SbAl4N2As3 (I-4m2) by DFT-r2SCAN (remark: doubtful) => DOS within ~0.2 eV of EF 0.287 states/eV per atom
Al8C2S7O (Cm), -0.75% biaxial strain in the (010) plane by DFT-PBEsol => computed direct band gap 1.949 eV
Ti-Ni-Al compound Ti2NiAl3 (R-3m) by DFT-r2SCAN => formation energy from the elements -0.53 eV atom⁻¹
Cd3SbBr3 (Pm) by DFT-r2SCAN => transverse sound velocity vt of the polycrystalline aggregate 1.110 km/s, elastic-constant Debye temperature TD 111.3 K
monoclinic Ba2BiTaO6 by DFT-PBEsol => electron band mass 0.47 m_0
Cr-Ru compound CrRu3 (Pm-3m), uniaxial [001] strain of +0.8% by DFT-PBEsol => DOS within ~0.2 eV of EF 1.060 states/eV per atom, ⟨vF⟩ 4.425 10⁵ m/s, E_strain 0.877 meV per atom, uniaxial normal stress (compression negative) 2.546 GPa
Mn-Co-Ni compound Mn4Co3Ni (I4/mmm) by MACE-MPA-0 (machine-learned potential) => bulk modulus 172 GPa
Rh3MnAs4 (rhodium manganese arsenide) (Pm) by MACE-MPA-0 (machine-learned potential) => average volume per atom 15.8 Å^3/atom
SrPdCuGe2 (strontium palladium copper germanide) (I-4m2) by vdW-DF-cx => DOS within ~0.2 eV of EF 0.477 states/eV per atom
Ba2TlSbO6 (Fm-3m) by DFT-PBEsol => average volume per atom 14.9 Å^3/atom
TaWCSi (R3m) by SOGGA11 => average volume per atom 14.0 Å^3/atom
InGa3Al4As8 (C2), at 3 GPa by DFT-HSE06 => electron band mass 0.19 m_0
MnPtCu2 (P4/mmm), at 10 GPa by vdW-DF => average volume per atom 13.4 Å^3/atom
HfGeSi2O8 (P3), +1.6% biaxial strain in the (0001) plane, other dimensions held by PET-OMAD-S (machine-learned potential) => E_strain 1.417 meV per atom, direction-averaged in-plane stress σip (positive for tension) 0.752 GPa
Zn4S2SeTe (P4/mmm) by DFT-r2SCAN => computed band gap 0.00 eV
Co-Cu compound Co5Cu2 (C2/m) by DFT-r2SCAN => DOS within ~0.2 eV of EF 0.673 states/eV per atom, spin polarization near the Fermi level -62.88 %, maximum site-projected spin moment 1.892 μB
Hf3NbCN2 (Imm2), +1% uniaxial strain along [001] by DFT-r2SCAN => maximum distance from C to its first-shell neighbors 2.310 Å, mean transverse strain ε_trans -0.221 %
AlW3 (Immm) by DFT (LDA) => DOS within ~0.2 eV of EF 0.637 states/eV per atom, ⟨vF⟩ 4.242 10⁵ m/s
B4N2PAs (Cm) by DFT-HSE06 => computed band gap 0.00 eV
C8H6Cl2N2 (Pca21) by HSE06+D3 => computed band gap 4.17 eV [experiment: optical gap = 3.8 eV (single crystal, along b, 294 K, polarized transmittance)]
SrTiP2O8 (C2/c) by DFT-HSE06 => computed band gap 4.51 eV [experiment: SrTiP2O8 (phase not stated): optical gap = 3.6 eV (UV absorption edge, UV-Vis absorption)]
Zr4CrAlN2 (P-6m2) by MACE-MPA-0 (machine-learned potential) => formation energy from the elements -0.84 eV atom⁻¹
ZnBi2 (P-3m1) by optB88-vdW => average volume per atom 28.6 Å^3/atom
Al2Se3S2 (Cm), -1% uniaxial strain along [010] by DFT-r2SCAN => computed direct band gap 2.323 eV